LiZr6Zn7 (space group R-3) by r2SCAN meta-GGA -> volume 18 Å³/atom
OSe3Si2 (space group P-4n2, No. 118) by r2SCAN meta-GGA -> volume 25 Å³/atom
vanadium diboride (space group R-3m, No. 166) by r2SCAN meta-GGA -> volume 8 Å³/atom; vs observed: VB2 (P6/mmm): volume = 7.93 Å³/atom (295 K, diffraction)
silicon monoselenide (space group C2/m, No. 12) by r2SCAN+rVV10 -> volume 26 Å³/atom
Cs4Zr5O12 (space group P-3m1) by r2SCAN+rVV10 -> volume 17 Å³/atom
O12SbW2Y3 (space group P2, No. 3) by r2SCAN meta-GGA -> volume 13 Å³/atom
Ge7LuTe2 (space group P-3m1, No. 164) by r2SCAN meta-GGA -> volume 26 Å³/atom
cadmium thiogermanate (space group Cc, No. 9) by HSE06 hybrid DFT -> volume 24 Å³/atom; vs observed: volume = 23.09 Å³/atom (diffraction)